DFT results

| formula | space group | case | theory | remark | result | lab value |
|---|---|---|---|---|---|---|
| Cs2NaGaP2 | Ibam | - | HSE06 | - | theoretical band-gap energy 2.15 eV | - |
| cubic WRh2Zn | Fm-3m, #225 | - | r2SCAN | - | maximum on-site magnetic moment 0.32 μB; net magnetization 0.21 T; magnitude of the spin polarization at the Fermi level 24 %; magnetic energy difference ΔE = E_other − EFM (lowest-energy other order) 1.1 meV per magnetic atom | - |
| triclinic V2O3F4 | P-1, #2 | - | r2SCAN+U | - | crystallographic density Dx 3.32 g/cm³; energy relative to competing phases -10 meV per atom | - |
| cubic Lu3InB | Pm-3m, #221 | - | r2SCAN | - | cell volume per atom 23.4 A^3/atom | - |
| CaRu3Si2 | P6/mmm | - | r2SCAN | - | crystallographic density Dx 6.81 g/cm³; energy relative to competing phases 172 meV per atom; cohesive energy 5.53 eV/atom; density of states at the Fermi level 0.70 per eV per atom | - |
| Ni(OH)2 | Pmn21 | - | r2SCAN+U+rVV10 | - | theoretical band-gap energy 3.65 eV | Ni(OH)2 (P-3m1): band gap = 3.5 eV (powder, UV-Vis diffuse reflectance edge) |
| hexagonal Ba3(BO3)P | P6_3/mmc, #194 | - | r2SCAN+rVV10 | - | crystallographic density Dx 4.73 g/cm³; energy relative to competing phases -35 meV per atom; cohesive energy 5.68 eV/atom | - |
| orthorhombic Mn6FeIrGe | Pmn2_1, #31 | - | r2SCAN | - | cell volume per atom 13.6 A^3/atom | - |
| orthorhombic Mn2ZrSe4 | Cmmm, #65 | - | r2SCAN | - | crystallographic density Dx 5.37 g/cm³; energy relative to competing phases 43 meV per atom; cohesive energy 4.35 eV/atom | - |
| Na2LiSn | P63/mmc | - | r2SCAN | - | formation energy from the elements -0.22 eV/atom | - |
| tetragonal CsFeF4 | P4/nmm, #129 | - | r2SCAN+U fit to orders | - | width of the magnon spectrum from mapping the energies of magnetic orders onto a spin model 38 meV; Weiss temperature θ from a fit to spin-configuration energies -383 K; spin-wave velocity (total-energy mapping) 15.8 km/s; mean-field Néel temperature T_N from energy mapping 369 K | CsFeF4 (α): Curie-Weiss temperature = -390 K (high-temperature fit) |
| SrInCrO4 | Pnma | - | r2SCAN | the magnetic order is undecided | net magnetization 0.43 μ_B/atom | - |
| AgMnVO4 | Pnma | - | r2SCAN+U | - | maximum on-site magnetic moment 4.15 μB; net magnetization 0.00 T; magnetic energy difference ΔE = E_other − EFM (lowest-energy other order) -5 meV per magnetic atom | - |
| VOF | P41212 | transition: Curie | r2SCAN+rVV10 fit to orders | - | Weiss temperature θ from a fit to spin-configuration energies 291 K; width of the magnon spectrum from mapping the energies of magnetic orders onto a spin model 127 meV; spin-wave stiffness constant from a fit to the energies of magnetic configurations 134 meV Å² | VOF (rutile, P42/mnm): Curie-Weiss temperature = -10 K |
| monoclinic CsCrF3 | C2/c, #15 | - | r2SCAN+U | - | cell volume per atom 19.6 A^3/atom | - |
| cubic hafnium dioxide | - | - | r2SCAN | - | formation energy from the elements -3.72 eV/atom | HfO2 (phase not stated): formation enthalpy = -1145.5 kJ/mol |
| K2ReN3 | Cmcm | - | HSE06 | - | theoretical band-gap energy 1.39 eV | - |
| KYTe2 | R-3m | - | PBE | - | cell volume per atom 36.1 A^3/atom | - |
| Hf2Ru3RhSi2 | Pn-3m | - | PBE | - | theoretical band-gap energy 0.00 eV | - |
| chalcopyrite LISe | - | - | HSE06 | - | theoretical band-gap energy 2.58 eV | LiInSe2 (Pna21): band gap = 2.85 eV |
| Na2CdPb | P63/mmc | - | r2SCAN | - | net magnetization 0.00 μ_B/atom | - |
| K3Ag2O4 | Cmcm | - | r2SCAN | - | maximum on-site magnetic moment 0.37 μB; net magnetization 0.00 T; magnetic energy difference ΔE = E_other − EFM (lowest-energy other order) -21 meV per magnetic atom | - |
| Fe7Sn | Im-3m | transition: Curie | PBE force theorem | - | Curie–Weiss temperature from the magnetic force theorem 1901 K; spin-wave bandwidth (magnetic force theorem) 760 meV; magnon stiffness calculated with the force theorem 336 meV Å² | - |
| ErCrO4 | I41/amd | - | r2SCAN+U | 4f levels left out | theoretical band gap after filling with lithium 0.23 eV | - |
| orthorhombic WCrPt2 | Pmm2, #25 | - | r2SCAN | - | maximum on-site magnetic moment 3.16 μB; net magnetization 0.00 T; magnitude of the spin polarization at the Fermi level 0.0 %; magnetic energy difference ΔE = E_other − EFM (lowest-energy other order) -275.6 meV per magnetic atom | - |
| tetragonal YCu2Si2 | P4/nmm, #129 | - | r2SCAN | - | K0 121 GPa | - |
| monoclinic MgS4 | C2, #5 | - | r2SCAN+rVV10 | - | crystallographic density Dx 2.21 g/cm³; energy relative to competing phases 157 meV per atom; cohesive energy 3.35 eV/atom | - |
| rhombohedral Tl2MgMnO6 | R-3, #148 | - | r2SCAN | - | formation energy from the elements -1.58 eV/atom | - |
| trigonal WMoC | P31m, #157 | - | r2SCAN | - | net magnetization 0.00 μ_B/atom | - |
| K2CuIO6 | Fm-3m | - | r2SCAN | - | crystallographic density Dx 4.94 g/cm³; cohesive energy 3.21 eV/atom; density of states at the Fermi level 0.43 per eV per atom | - |
| orthorhombic Fr2SnAs2 | Ibam, #72 | - | r2SCAN | - | theoretical band-gap energy 0.95 eV | - |
| orthorhombic LiCu3O2 | Ibam, #72 | - | PBE | - | formation energy from the elements -0.80 eV/atom | - |